DFT results

Crystal  Space group  System  experiment  Theory  Remark  Result
trigonal GeSi3  P3m1  biaxial ε_∥ = -1.2%, (0001) plane  Si0.75Ge0.25 (diamond-type random alloy, Fd-3m): highest zone-centre phonon 502 cm⁻¹ (film, 300 K, Raman scattering)  GFN1-xTB (tight binding)  without LO-TO splitting  ω_max(Γ) 462 cm-1
WMo  C2/m  +1.5% uniaxial strain along [010], other dimensions held  -  WC  -  electronic DOS in a window of about ±0.2 eV centered on the Fermi energy 0.543 states/eV per atom
beta-quartz GeO2  -  -  GeO2 (rutile, P42/mnm): band gap 4.68 eV  DFT (PBEsol)  -  calculated band gap 2.91 eV
tetragonal CaZnO2  P-4m2  -  -  DFT (PBE)  -  minimum optical phonon frequency ω_min at the Γ point (imaginary modes negative) 102.8 cm-1
orthorhombic SnSi7  Amm2  -  -  r2SCAN meta-GGA  -  formation energy from the elements 0.09 eV atom⁻¹
Ni4SiGe3  Pm  -  -  PET-OMat-S (machine-learned potential)  -  volume 13.3 Å³/atom
CoCuAl2  R3m  -  -  EAM (force field)  doubtful: it relaxed to a cell whose proportions differ from the given one's by over 8%; without LO-TO splitting  ω_max(Γ) 306 cm-1
trigonal In2Al2N3Sb  P3m1  -  -  rev-vdW-DF2  -  formation energy from the elements -0.54 eV atom⁻¹
orthorhombic Sr3ZrSn2O9  Cmmm  biaxial ε_∥ = +2%, (010) plane  -  PET-OMAD-S (machine-learned potential)  -  ΔE vs. the undeformed cell 9.609 meV per atom; avg. in-plane stress (+ = tension) 5.447 GPa
cubic AlP  -  -  band gap 2.45 eV (300 K)  GW (G₀W₀@PBE)  -  calculated band gap 2.39 eV
rhombohedral PbSiSb2  R3m  P = 2 GPa  -  HSEsol  -  calculated band gap 0.00 eV
epsilon-FeSi  -  ε_[001] = -3%, uniaxial  unstrained FeSi (cubic B20, P213): highest zone-centre phonon 436 cm⁻¹ (Raman scattering)  DFT (PBEsol)  without LO-TO splitting  ω_max(Γ) 499 cm-1